DFT results

crystal	space group	system	method	remark	result	observed
RuPdGa2	Fm-3m, cubic	-	DFT (PBEsol)	-	density of states within about 0.2 eV of the Fermi level 0.433 states/eV per atom; mean Fermi velocity 4.865 10⁵ m/s; shear modulus (Hill average) 58.94 GPa; Young's modulus (Hill average) 160.7 GPa; elastic constant C11 245.7 GPa; elastic constant C12 171.4 GPa	-
Au3VSe4	P-43m, cubic	+1.5% biaxial strain in (110), no Poisson relaxation	WC	-	calculated smallest direct gap 0.676 eV	-
chalcopyrite zinc silicon phosphide	I-42d, tetragonal	-0.8% axial strain in the [100] direction	hybrid DFT (HSE06)	-	calculated smallest direct gap 2.062 eV; energy relative to the unstrained cell 0.438 meV/atom; uniaxial stress, positive in tension -0.865 GPa	unstrained ZnSiP2 (chalcopyrite, I-42d): smallest direct gap = 2.96 eV (298 K, at Gamma)
lithium peroxide (LiO)	C2/m, monoclinic	under 3 GPa	DFT (PBEsol)	without LO-TO splitting	highest zone-center phonon frequency 895 cm⁻¹	LiO (P63/mmc) at ambient pressure: highest zone-centre phonon = 790 cm⁻¹ (powder, Raman)
berndtite (tin disulfide)	P-3m1, trigonal	under 1.5 GPa	N12-SX	-	calculated smallest direct gap 2.837 eV	SnS2 (CdI2 type (C6), P-3m1) at ambient pressure: smallest direct gap = 2.88 eV (direct transition, optical absorption)
NbMoAs2	Imm2	-	DFT (r2SCAN)	-	volume 16.8 Å³ per atom	-
MgAgZn	I4mm, tetragonal	-	rSCAN	-	calculated band gap 0.00 eV	-
HfZr2N4	Cm, monoclinic	-	DFT (r2SCAN)	doubtful	static dielectric constant 48.3	-
PbSnZn2Te4	C2/m	-	hybrid DFT (HSE06)	-	lowest optical phonon at the zone centre (negative if imaginary) -53.48 cm⁻¹	-
Al6NP2As3	P3m1, trigonal	-	DFT (r2SCAN)	-	formation energy -0.61 eV per atom	-
Cd4HgSeTe4	I-4	+2.4% uniaxial strain along [110]	Stillinger-Weber (force field)	-	lowest optical phonon at the zone centre (negative if imaginary) 65.68 cm⁻¹	-
RhPtIrAl3	P4mm, tetragonal	-	DFT (PBEsol)	-	volume 13.7 Å³ per atom	-